At the DFT-PBEsol level, CrZrN in P4/nmm, No. 129 shows a lowest optical-branch frequency at the BZ center (negative for an imaginary mode) of 128.5 cm⁻¹. According to DFT (LDA), CdNaSb in P4/nmm, No. 129 (cell parameters taken from NaMgSb) (remark: doubtful: the gap is so narrow that the bands may be crossed or inverted) has a theoretical direct band gap of 0.034 eV. At the DFT-r2SCAN level, Mn2CoGa in F-43m (+2.4% biaxial strain in the (111) plane) shows a lowest optical-branch frequency at the BZ center (negative for an imaginary mode) of 142.6 cm⁻¹. At the DFT-r2SCAN level, BaIn2Ga2 in I4/mmm (+2.4% biaxial strain in the (110) plane) shows a V/N of 26.8 Å³ per atom. At the DFT-r2SCAN level, Zn5MgTe6 in P-31m, No. 162 shows a heat of formation of -0.33 eV per atom. According to vdW-DF-C09, AlGa2ScSb4 in C2/m, No. 12 has a mean density of states in a window of roughly ±0.2 eV centred on EF of 0.497 states/eV per atom. At the HISS level, PrOF in P4/nmm, No. 129 shows a magnetization M of 0.67 μB per atom. At the HSE06+D3 level, C2N2 in Pbca (remark: without LO-TO splitting) shows an ω_max(Γ) of 2493 cm⁻¹. In the lab, it shows a highest zone-centre phonon of 2340 cm⁻¹ (20 K, Raman spectroscopy). At the PET-OMAD-S (machine-learned potential) level, rhombohedral aluminium carbide in R-3m, No. 166 (under biaxial strain of -1% in the (10-10) plane) shows a direction-averaged lattice contribution to the thermal conductivity at 300 K of 22.02 W/m-K, a κL perpendicular to c at 300 K of 24.28 W/m-K, a c-axis lattice thermal conductivity at 300 K of 17.52 W/m-K and an average lattice thermal conductivity of the isotopically pure crystal at 300 K of 22.07 W/m-K. According to DFT-PBEsol, RbHgAlF6 in P312 has a static εr of 6.8. According to DFT-PBEsol, Nb5Ta4 in P-3m1, No. 164 has a mean density of states in a window of roughly ±0.2 eV centred on EF of 1.364 states/eV per atom. According to DFT-HSE06, CuNa2SbS4 in I-42m, No. 121 has a lowest optical-branch frequency at the BZ center (negative for an imaginary mode) of 69.90 cm⁻¹.